Calculated properties

rock-salt lead monoselenide (Fm-3m) by vdW-DF-cx -> Poisson's ratio (Hill average) 0.262, longitudinal speed of sound in a polycrystal 3.349 km/s, transverse speed of sound in a polycrystal 1.903 km/s, elastic Debye temperature 204.0 K; vs experimental value: Poisson's ratio = 0.29 (300 K, from measured sound speeds, ultrasonic pulse-echo), longitudinal speed of sound = 3200 m/s (300 K, ultrasonic pulse-echo), transverse speed of sound = 1750 m/s (300 K, ultrasonic pulse-echo), Debye temperature = 138 K (200 K, calorimetric)
GaAlCO (P3m1), at 20 GPa by PBEsol -> change in volume -10.60 %
HfSSe (P3m1) by optB88-vdW -> volume 23.9 Å³/atom
GaCl3, sheet by PBE -> ionization energy 8.00 eV
CsSnBr2I (Amm2), +1% uniaxial strain along [001] by PBE+D3(BJ) -> energy relative to the unstrained cell 0.324 meV/atom, uniaxial stress, positive in tension 0.238 GPa
Pb3Zn2S4Se (R3m) by PBEsol -> mean electron effective mass 0.23 m_e
CdZn2SeTe2 (Cm) by r²SCAN -> density 5.606 g/cm³, mean distance to the nearest neighbour 2.563 Å, lattice constant a 14.33 Å, lattice constant b 4.302 Å, lattice constant c 6.113 Å, β of the conventional cell 114.8 °
Cd2SeSO8 (Amm2) by PBEsol -> mean electron effective mass 0.41 m_e
Sn7ZnO8 (Pmm2), -0.5% biaxial strain in the (001) plane by PBE+D3(BJ) -> volume 17.3 Å³/atom
indium(I) fluoride (Pm-3m) by PBEsol -> volume 17.4 Å³/atom
Mg2Hg2S3Se (P3m1) by PBEsol -> density 5.220 g/cm³, mean distance to the nearest neighbour 2.510 Å, lattice constant a 4.145 Å, lattice constant c 13.37 Å, mean distance from the Hg site to its 4 nearest neighbours 2.570 Å
Ta2TiVC4 (Pmmm) by PET-OMat-S (machine-learned potential) -> bulk modulus 284 GPa
Zn6SSe5 (Cm) by PBE -> mean electron effective mass 0.10 m_e
VSn2S6 (P-3m1), +3% [0001] uniaxial strain by LDA (VWN) -> net magnetic moment 0.11 μB/atom
ScLaBiAlO6 (R3) by PBE -> elastic constant C33 165.7 GPa, elastic constant C44 43.90 GPa, Poisson's ratio (Hill average) 0.352, longitudinal speed of sound in a polycrystal 5.676 km/s, transverse speed of sound in a polycrystal 2.713 km/s, elastic Debye temperature 380.8 K
CdSnS2 (P-6m2) by HSE06 -> computed band gap 0.00 eV
dhcp palladium, +3% biaxial (0001) strain at constant perpendicular cell length by GFN1-xTB (tight binding) -> energy relative to the unstrained cell 27.44 meV/atom, mean in-plane stress, positive in tension 7.887 GPa
Sn2AlTaO6 (P4/mmm) by PBE -> formation energy -2.13 eV/atom
ordered Si0.5Ge0.5 (Cc), -1% biaxial strain parallel to (010) by PBEsol -> lattice constant a 7.784 Å, lattice constant b 15.79 Å, lattice constant c 6.737 Å, density 3.956 g/cm³, mean distance to the nearest neighbour 2.373 Å, shortest distance from Ge to its first shell of neighbours 2.383 Å
fcc cobalt metal by SevenNet-l3i5 (machine-learned potential) -> volume 10.9 Å³/atom; vs experimental value: volume = 11.13 Å³/atom (diffraction)
ordered Ge0.9Si0.1 (R3m) by LDA (remark: doubtful: it includes the strain energy of another functional's geometry) -> formation energy 0.02 eV/atom
Pb2HfNbO6 (P4/mmm) by PBE -> density of states within about 0.2 eV of the Fermi level 0.373 states/eV per atom
YSc2InN4 (P2/m) by r²SCAN -> volume 12.6 Å³/atom
1T-platinum(IV) selenide (P-3m1) by r²SCAN -> density of states within about 0.2 eV of the Fermi level 0.196 states/eV per atom, mean Fermi velocity 4.654 10⁵ m/s